Al₂As₂BaO₇ (No. 155) by r2SCAN meta-GGA → volume 16 A^3/atom
NbFe6Ge6 (P6/mmm) by r2SCAN meta-GGA → volume 14 A^3/atom; vs experiment: volume 13.40 Å³/atom (diffraction)
B₂BeNa₂O₅ (No. 15) by r2SCAN meta-GGA → volume 10 A^3/atom; vs experiment: volume 10.51 Å³/atom (293 K, diffraction)
Mg₂P₂Sr (No. 164) by r2SCAN+rVV10 → volume 23 A^3/atom
Au2TiAl (Fm-3m) by r2SCAN meta-GGA → volume 16 A^3/atom
Sb₂SiTe₄ (No. 166) by r2SCAN+D4 → volume 30 A^3/atom
AsCsF₆ (No. 148) by r2SCAN meta-GGA → volume 17 A^3/atom
F₆Mn₂Pb (No. 162) by r2SCAN meta-GGA → volume 15 A^3/atom
B₄BaO₇ (No. 62) by r2SCAN meta-GGA → volume 9 A^3/atom
La4MgMo2O12 (P-1) by r2SCAN+U → volume 13 A^3/atom
Ba₃O₇V₂ (No. 139) by r2SCAN+U → volume 14 A^3/atom
CN₂OSr₂ (No. 15) by r2SCAN meta-GGA → volume 16 A^3/atom
MnO₃Zn (No. 148) by r2SCAN+U → volume 10 A^3/atom
GeRhTa (No. 62) by r2SCAN meta-GGA → volume 15 A^3/atom
Ti3NbAu2C2 (P3m1) by r2SCAN meta-GGA → volume 14 A^3/atom
Cr-jarosite Cr₃H₆KO₁₄S₂ by r2SCAN+U → volume 10 A^3/atom
CoF3 (C2/c) by r2SCAN+U → volume 12 A^3/atom; vs experiment: CoF3 (R-3c): volume 12.09 Å³/atom (diffraction)
C₂GaV₃ (No. 194) by r2SCAN meta-GGA → volume 11 A^3/atom
Bi₂O₂Ra₅ (No. 123) by r2SCAN+rVV10 → volume 37 A^3/atom
MgHgPb2As4 (I-4) by r2SCAN+rVV10 → volume 29 A^3/atom
BiLa₃O₇ (No. 63) by r2SCAN meta-GGA → volume 16 A^3/atom
Tl2SnAs2S6 (P-3) by r2SCAN+rVV10 → volume 25 A^3/atom; vs experiment: volume 25.17 Å³/atom (diffraction)
CoIn₂ (No. 225) by GGA-PBEsol → volume 19 A^3/atom; vs experiment: CoIn2 (Fddd): volume 18.46 Å³/atom (diffraction)
CaRhBi2 (P4/nmm) by r2SCAN meta-GGA → volume 26 A^3/atom
geikielite (MgO₃Ti) (No. 148) by r2SCAN meta-GGA → volume 10 A^3/atom; vs experiment: volume 10.26 Å³/atom (diffraction)
Te₅Tm (No. 63) by r2SCAN+rVV10 → volume 35 A^3/atom
MnO (I-4m2) by r2SCAN+rVV10 → volume 13 A^3/atom; vs experiment: MnO (Fm-3m): volume 10.97 Å³/atom (diffraction)
LiMgN (No. 216) by r2SCAN meta-GGA → volume 10 A^3/atom
In₂O₇V₂ (No. 12) by HSE06 hybrid DFT → volume 13 A^3/atom
O₇ScSi₂Y (No. 5) by r2SCAN meta-GGA → volume 12 A^3/atom
chalcopyrite As₂CdGe by r2SCAN+rVV10 → volume 25 A^3/atom
CsSr2Nb3O10 (P4/mmm) by HSE06 hybrid DFT → volume 15 A^3/atom; vs experiment: volume 14.71 Å³/atom (diffraction)